First-principles data

With PBEsol, we obtain for monoclinic Pb3Cd2S5 [#12] a ΔHf of -0.5 eV atom⁻¹.
Calculations on monoclinic YSc2AlN4 [#12] (-1% biaxial strain in the (010) plane) with r²SCAN yield a lattice parameter a of 10.47 Å, a lattice constant b of 3.204 Å, a cell length c of 5.520 Å, a D_calc of 4.760 g/cm3, a ⟨dNN⟩ of 2.189 Å and a shortest Sc–neighbor distance in the first coordination shell of 2.160 Å.
With N12, we obtain for monoclinic KHF2 [#12] (on the lattice of TlHF2) a Debye temperature ΘD from the average sound velocity of 245.9 K.
Calculations on CsCl-type ZnO with r²SCAN yield a ΔHf of -0.9 eV atom⁻¹. Experiment gives ZnO (wurtzite, P63mc) a formation enthalpy of -350 kJ/mol (300 K).
Calculations on tetragonal Co2NiSn [#123] with r²SCAN yield a ΔHf of 0.1 eV atom⁻¹.
Calculations on monoclinic Ca2Cu2Cr2TeS5 [#6] with WC (remark: doubtful: it includes the strain energy of another functional's geometry) yield a ΔHf of -1.0 eV atom⁻¹.
With evGW@r²SCAN, we obtain for cubic Tl2RbAsF6 [#225] a 589 nm reflectivity of 5.860 %, a n at 589 nm of 1.639, an extinction coefficient κ (λ = 589 nm) of 0.000, a n at 193 nm of 1.842 and an extinction coefficient κ (λ = 193 nm) of 0.157.
With PBEsol, we obtain for trigonal Cu2UF6 [#150] a V/N of 12 Å³/atom.
With PBEsol, we obtain for tetragonal MgCdZn2S4 [#121] (+0.75% biaxial strain in the (001) plane) a directionally averaged hole effective mass (harmonic mean) of 0.427 m0, an energy difference ΔE with respect to the unstrained lattice of 0.427 meV/atom and a mean in-plane stress σ∥ (positive = tensile) of 0.503 GPa.
With HSE06+D3(BJ), we obtain for triclinic C3H6N8 [#2] an average electron effective mass of 3.86 m0.
With r²SCAN-L, we obtain for tetragonal NiAgIr6 [#123] (on the lattice of PtAgIr6) a near-Fermi-level density of states (DOS, window half-width ≈ 0.2 eV) of 1.253 states/eV per atom, a spin polarisation near the Fermi level of -25.08 % and a maximum site-projected spin moment of 0.937 μB.
With PBEsol, we obtain for MoAl2SbO8 [Cmmm] (remark: not the ground state) a maximum site-projected spin moment of 0.814 μB.
With v2-sregTM, we obtain for Sc2MnCuGe4 [Amm2] a near-Fermi-level density of states (DOS, window half-width ≈ 0.2 eV) of 0.444 states/eV per atom, a spin polarisation near the Fermi level of -31.58 % and a maximum site-projected spin moment of 1.716 μB.
Calculations on Nb6FeRu [Pm-3] with BEEF-vdW yield an incompressibility of 198 GPa.
With MACE-MPA-0 (machine-learned potential), we obtain for Na2CuSbS4 [Amm2] (+3% biaxial strain in the (001) plane) (remark: doubtful: it relaxed to a cell whose proportions differ from the given one's by over 8%) an energy difference ΔE with respect to the unstrained lattice of 4.326 meV/atom and a mean in-plane stress σ∥ (positive = tensile) of 0.949 GPa.
Calculations on tetragonal Pd5ZnBi [#123] with HSE06 yield a calculated band-gap energy of 0.0 eV.
Calculations on monoclinic Zn2Zr3O8 [#12] with rigid-ion Morse (force field) yield a V/N of 13 Å³/atom.
With HSE06, we obtain for tetragonal MnRh5Cu2 [#139] a V/N of 13 Å³/atom.
Calculations on tetragonal Hf2Ir2Co2InGa [#115] with PBEsol yield a ΔHf of -0.6 eV atom⁻¹.
With PBEsol, we obtain for rhombohedral InF3 [#167] (-2% biaxial strain in the (0001) plane) (remark: doubtful: the pseudopotential, basis or grid may have caused an error) a V/N of 15 Å³/atom. When unstrained InF3 (R-3c) is measured, the volume is 15.19 Å³/atom (diffraction).
Calculations on layered perovskite K2MnF4 with r²SCAN yield an elastic tensor component C44 of 14.06 GPa, a maximum site-projected spin moment of 4.607 μB, a Poisson's ratio (Hill) of 0.319, a polycrystalline longitudinal sound velocity of 5.053 km s⁻¹, an aggregate shear-wave velocity VS of 2.606 km s⁻¹ and a Debye temperature ΘD from the average sound velocity of 342.4 K. Experiment gives it an ordered moment of 4.54 μB (K2NiF4 type, single crystal, for Mn, 4.2 K, neutron scattering).
With PET-OMat-S (machine-learned potential), we obtain for Fe13Co2 [C2/m] a V/N of 11 Å³/atom.
With PBEsol, we obtain for tetragonal Sr2ZrO2Se2 [#139] a static k value of 32.
Calculations on tetragonal CdSiP2 [#122] with PET-MAD-S 1.6 (machine-learned potential) yield a V/N of 21 Å³/atom.
Calculations on monoclinic Fe2Co2Pt5Au3 [#8] with PBEsol yield a ΔHf of 0.0 eV atom⁻¹.
Calculations on trigonal Mn2Co3Sn [#164] with SCAN (remark: doubtful: it includes the strain energy of another functional's geometry) yield a ΔHf of -0.2 eV atom⁻¹.
Calculations on Mn2Co3Al [Cmmm] (-0.5% uniaxial strain along [001]) with PET-OMat-S (machine-learned potential) yield a V/N of 11 Å³/atom.
With MACE-MPA-0 (machine-learned potential), we obtain for orthorhombic La3Zn2Sn2 [#71] (remark: without LO-TO splitting) a highest phonon wavenumber at q = 0 (without LO–TO splitting) of 206 1/cm.
With HSE06+D3(BJ), we obtain for C5H5ClIP [P21/m] a calculated minimum vertical band gap of 3.856 eV.
Calculations on monoclinic In2Ga3P5 [#8] (-1.2% uniaxial strain along [010]) with GLLB-SC yield a calculated minimum vertical band gap of 2.006 eV. As measured, Ga0.6In0.4P (alloy, F-43m) has an optical gap of 1.85 eV (approximate, 3.5-4 nm film made by ion implantation on GaP(111), optical absorption).
Calculations on a sheet of PbI2 (+1% biaxial strain in its plane) with WC yield a valence band maximum below the vacuum level of 6.4 eV.
Calculations on trigonal Mg3Zn3Se2Te4 [#156] with LDA yield an average electron effective mass of 0.13 m0.